ordered Si₀.₅Ge₀.₅ (P4̄m2) by r2SCAN → atomic volume 21.4 Å3/atom
BeHgMgTe3 (Imm2) by PBEsol → lowest Γ-point phonon frequency excluding acoustic modes (imaginary reported as negative) 26.33 cm^-1
La2NiSi3 (Pmm2) by PBEsol → electrical resistivity at 300 K 59.2 μΩ·cm
AlNi₂Zr (P6₃/mmc) by HSE06 → formation energy -0.66 eV atom⁻¹
Sr₂GeO₄ (I4/mmm) by r2SCAN → static k value 15.6
AlNi₂Ta (Fm3̄m), in the unit cell of HfNi₂Al by LDA → magnetic moment 0.00 μB per atom
MnSr₂O₃ (C2/m) by HSE06 → atomic volume 14.7 Å3/atom
Sr3BAsO3 (P63/mmc) by SOGGA (remark: doubtful) → orientationally averaged effective hole mass (harmonic average) 1.089 m_e
Y₃O₄Br (P4/mmm) by MACE-MPA-0 (machine-learned potential) → lowest Γ-point phonon frequency excluding acoustic modes (imaginary reported as negative) -37.27 cm^-1
H4SnNI3 (R3) by PBEsol (remark: doubtful: two programs disagree under PBEsol) → static k value 18.9
Ta₂Ge (I4/mcm), in the unit cell of Hf₂Ge by HSE06 → computed VBM–CBM gap 0.00 eV [expt.: unstrained Ta2Ge (phase not stated): band gap 0 eV (a metal, no gap)]
1T-NbTe₂, under uniaxial strain of -1.5% in the [11̄00] direction by r2SCAN+D3(BJ) → DOS within ~0.2 eV of EF 0.626 states/eV per atom, ⟨vF⟩ 4.597 10⁵ m/s, strain energy 1.763 meV/atom, uniaxial stress (tension positive) -1.452 GPa
YAg2 (I4/mmm) by PET-OMAD-S (machine-learned potential) → lowest Γ-point phonon frequency excluding acoustic modes (imaginary reported as negative) 109.6 cm^-1
Zn5SSe4 (R3m), +2.4% biaxial strain in the (11-20) plane, other dimensions held by Stillinger-Weber (force field) → strain energy 12.93 meV/atom, direction-averaged in-plane stress σip (positive for tension) 3.799 GPa
Cd₃Mg₂Se₃S₂ (Cm) by r2SCAN → bulk elastic modulus 54 GPa
ZnCd₂Mg₂Se₅ (I4̄m2) by TPSSh → computed min. direct gap 2.159 eV
Cu₂Rb₂SSe (Amm2) by TASK → CBM effective mass 0.44 m_e
CoMn7 (Fm-3m), on the lattice of CoNi7 by PET-OMat-S (machine-learned potential) (remark: without LO-TO splitting) → top zone-centre optical mode 283 cm^-1
In₂Ba₃O₆ (I4/mmm), under uniaxial strain of +1% in the [110] direction by HSE06 → computed min. direct gap 2.780 eV
CdO (P6₃/m) by PBEsol (remark: doubtful: the gap is so narrow that the bands may be crossed or inverted) → computed min. direct gap 0.133 eV [expt.: CdO (Fm-3m): smallest direct gap 2.2 eV]
GeSiS2Se2 (C2) by r2SCAN → atomic volume 25.3 Å3/atom
HfSiO4 (I41/a), on the lattice of TiSiO4 by r2SCAN (remark: without LO-TO splitting) → top zone-centre optical mode 1017 cm^-1 [expt.: unstrained HfSiO4 (I41/amd): highest zone-centre phonon 1022 cm⁻¹ (powder, Raman spectroscopy)]
SnNb₅ (Cmmm) by HISS → DOS within ~0.2 eV of EF 0.556 states/eV per atom
Cd₆S₅Se (P3m1) by Stillinger-Weber (force field) → bulk elastic modulus 60 GPa
Sc4CS2 (Cmmm) by r2SCAN → electron-phonon mass enhancement parameter λ 0.265, conduction-electron mean free path at room temperature 7.290 nm
Ga₅CuSc₃ (P6̄2m) by PET-OMat-S (machine-learned potential) → polycrystalline shear modulus in the Voigt-Reuss-Hill approximation 50.66 GPa, Hill Young's modulus EH 126.8 GPa, elastic modulus C11 139.6 GPa, elastic modulus C12 61.16 GPa, elastic modulus C13 56.69 GPa, elastic modulus C33 138.1 GPa
Zn₄ScCa (Pmmm), +1% isotropic strain within the (001) plane by r2SCAN → DOS within ~0.2 eV of EF 0.524 states/eV per atom, strain energy 1.549 meV/atom, direction-averaged in-plane stress σip (positive for tension) 1.278 GPa
MoTaS2Se2 (P-6m2) by r2SCAN+D3(BJ) → lowest Γ-point phonon frequency excluding acoustic modes (imaginary reported as negative) 22.80 cm^-1
InMn₂CuTe₄ (I4̄2m) by B3LYP → computed min. direct gap 2.049 eV, polycrystalline shear modulus in the Voigt-Reuss-Hill approximation 16.74 GPa, Hill Young's modulus EH 43.64 GPa, maximum local spin moment 4.547 μB, Poisson's ratio (Hill) 0.304, longitudinal wave velocity of the polycrystalline aggregate 3.434 km s⁻¹
Zr4Ti4SiGe3 (I4mm) by LDA (remark: doubtful: it includes the strain energy of another functional's geometry) → formation energy -0.80 eV atom⁻¹
PdNb₂Si₂ (Immm), under uniaxial strain of -1.5% in the [100] direction by HSE06 → lowest Γ-point phonon frequency excluding acoustic modes (imaginary reported as negative) 95.79 cm^-1
LaRuC2 (Amm2) by vdW-DF2 → DOS within ~0.2 eV of EF 0.437 states/eV per atom, ⟨vF⟩ 3.637 10⁵ m/s, direction-averaged Drude plasma frequency 3.514 eV, directionally averaged resistivity–mean free path product 17.03 10⁻¹⁶ Ω m²